Calculated properties

Task: estimate the DFT-LDA result for BaO2Sn [P4mm] (remark: doubtful).
Answer: harmonic average of the effective mass of holes over crystal directions 0.766 m0

Task: estimate the HSE06 hybrid DFT result for an ultrathin sheet of Se2Zr.
Answer: E_vac − E_CBM 4.93 eV

Q: What does DFT (PBE) give for Cs2F6TlV [Fm-3m]?
A: The volume per atom is 20.6 A^3/atom.
Experimentally, it has a volume of 19.68 Å³/atom (diffraction).

Q: What does r2SCAN meta-GGA give for Ag3As [Pmm2] (remark: doubtful)?
A: The mean Fermi speed is 8.138 10⁵ m/s.

Q: What does DFT (PBE) give for L11 CuPt (ε_[0001] = -1%, uniaxial)?
A: The density of states within about 0.2 eV of the Fermi energy is 0.444 states/eV per atom, the mean Fermi speed is 7.110 10⁵ m/s, the ΔE vs. the undeformed cell is 1.237 meV per atom and the uniaxial stress (tension positive) is -2.374 GPa.

Task: estimate the PBE+D3(BJ) result for BiSSbTe2 [R3m] (+2.4% biaxial strain parallel to (0001)).
Answer: a-axis length 4.298 Å, lattice constant c 28.13 Å, mass per unit volume 6.843 g/cm3, average nearest-neighbor distance 2.949 Å, min. Bi–1NN distance 3.044 Å and longest Bi bond length in the first coordination shell 3.292 Å

Q: What does SevenNet-l3i5 (machine-learned potential) give for AlN4Y3 [Pm]?
A: The modulus of rigidity (Hill average) is 44.70 GPa, the aggregate Young's modulus Y (VRH) is 119.4 GPa, the isotropic Poisson ratio (VRH) is 0.336, the polycrystalline longitudinal elastic wave velocity vl is 6.285 km/s, the speed of sound (shear waves, polycrystal) is 3.124 km/s and the Debye temperature derived from elastic moduli is 415.5 K.

Q: What does DFT (PBE) give for PbSi3C2Ge2 [P3m1]?
A: The E_f is 0.18 eV atom⁻¹.

Q: What does RPBE give for bcc Fe [Im-3m]?
A: The volume per atom is 11.8 A^3/atom.
In the lab, it shows a volume of 11.76 Å³/atom (298 K, diffraction).

Q: What does DFT (PBE) give for Cd2MgTe3 [I-4m2]?
A: The calculated bandgap is 1.09 eV.

Task: estimate the DFT (PBEsol) result for Ru2Si2Th [I4/mmm].
Answer: volume per atom 16.9 A^3/atom

Task: estimate the DFT (PBE) result for InPdSn [Amm2] (same cell size and shape as CuInSn).
Answer: calculated bandgap 0.00 eV

Task: estimate the LAK result for Al5W [P6_322].
Answer: density of states within about 0.4 eV of the Fermi energy 0.159 states/eV per atom

Q: What does r2SCAN meta-GGA give for Pd9In2Sn [P-3m1] (on the lattice of Ag9In2Sn)?
A: The average nearest-neighbor distance is 2.945 Å and the average distance from the Pd site to its 12 nearest neighbors is 2.971 Å.

Q: What does DFT (PBE) give for MnP-type TeZr?
A: The volume per atom is 24.7 A^3/atom.
Measurements on TeZr (Pnma) find a volume of 24.20 Å³/atom (293 K, diffraction).

Q: What does HSE06@PBE give for AlN [F-43m] (+2.25% biaxial strain in the (111) plane, other dimensions held)?
A: The calculated bandgap is 4.46 eV.
Experiment gives unstrained AlN (zincblende, F-43m) a band gap of 5.4 eV (indirect).